Computed values

DFT-PBEsol predicts that rhombohedral NaAg2AlCl6 (R3) (+2.4% biaxial strain in the (10-10) plane) has a cell volume per atom of 22.3 A^3/atom. PET-OMat-S (machine-learned potential) gives rhombohedral RbCd4P2Bi (R-3m) a cell volume per atom of 29.5 A^3/atom. r2SCAN+rVV10 gives PbHgTe2 (Amm2) a cell volume per atom of 32.1 A^3/atom. DFT-r2SCAN gives monoclinic CaTiBr5 (C2/c) a cell volume per atom of 31.5 A^3/atom. r2SCAN+D3(BJ) gives trigonal Ta2HfS4Te2 (P3m1) a cell volume per atom of 22.3 A^3/atom. DFT-PBEsol predicts that rhombohedral CrTa2NbN4 (R3m) (remark: doubtful: this method may have relaxed the cell to another structure than the given one) has a cell volume per atom of 10.1 A^3/atom. DFT-r2SCAN gives trigonal ZrTaGaC (P3m1) a cell volume per atom of 15.4 A^3/atom. DFT-PBEsol gives rhombohedral InGa5B2Sb8 (R3m) a cell volume per atom of 26.5 A^3/atom. DFT-PBEsol predicts that monoclinic ZrNi5 (C2/m) has a cell volume per atom of 11.9 A^3/atom. DFT-PBEsol predicts that tetragonal HfNi4S4 (I-42m) has a cell volume per atom of 16.0 A^3/atom. DFT-r2SCAN gives monoclinic Hf2Ti2C3 (C2/m) a cell volume per atom of 13.0 A^3/atom. PET-OMAD-S+D3(BJ) (machine-learned potential) predicts that triclinic C8H6Br4 (P-1) (at 4 GPa) has a cell volume per atom of 11.4 A^3/atom. When C8H6Br4 (P-1) at ambient pressure is measured, the volume is 14.70 Å³/atom (100 K, diffraction). DFT-r2SCAN predicts that θ-TaN (P-6m2) (-3.6% biaxial strain in the (10-10) plane) has a cell volume per atom of 10.2 A^3/atom. Measurements on unstrained TaN (P-6m2) find a volume of 10.78 Å³/atom (diffraction). r2SCAN+rVV10 gives BaPbTa2O6 (P4/mmm) a cell volume per atom of 13.4 A^3/atom. DFT-HSE06 predicts that orthorhombic KMn2H7 (Cmmm) has a cell volume per atom of 9.9 A^3/atom. DFT-PBEsol predicts that RbSeO4 (P-1) has a cell volume per atom of 18.8 A^3/atom. MS-B86bl predicts that hexagonal Sb2O3 (P6_3mc) (at 4 GPa) has a cell volume per atom of 13.4 A^3/atom. As measured, Sb2O3 (Fd-3m) at ambient pressure has a volume of 17.34 Å³/atom (diffraction). HSE06+D3 gives C5H4O3 (P21/c) (at 2 GPa) a cell volume per atom of 8.8 A^3/atom. Experimentally, C5H4O3 (P21/c) at ambient pressure has a volume of 10.32 Å³/atom (293 K, diffraction). EAM (force field) gives orthorhombic Co3NiCu2 (Amm2) a cell volume per atom of 11.3 A^3/atom. SevenNet-l3i5 (machine-learned potential) predicts that tetragonal Ti2TaNbNi2Ga10 (I4/mmm) has a cell volume per atom of 15.6 A^3/atom. PET-OMat-S+D3(BJ) (machine-learned potential) gives triclinic Cd2Mn2SSe3 (P1) (+1.2% uniaxial strain along [001]) a cell volume per atom of 25.7 A^3/atom. GFN1-xTB (tight binding) predicts that trigonal InGa3P4 (P3m1) (-2% biaxial strain in the (10-10) plane) has a cell volume per atom of 22.6 A^3/atom. MACE-MPA-0 (machine-learned potential) predicts that SnGeSi6 (I-4) has a cell volume per atom of 22.5 A^3/atom. BEEF-vdW gives TiCo (Pm-3m) (-2.4% uniaxial strain along [111]) a cell volume per atom of 13.2 A^3/atom.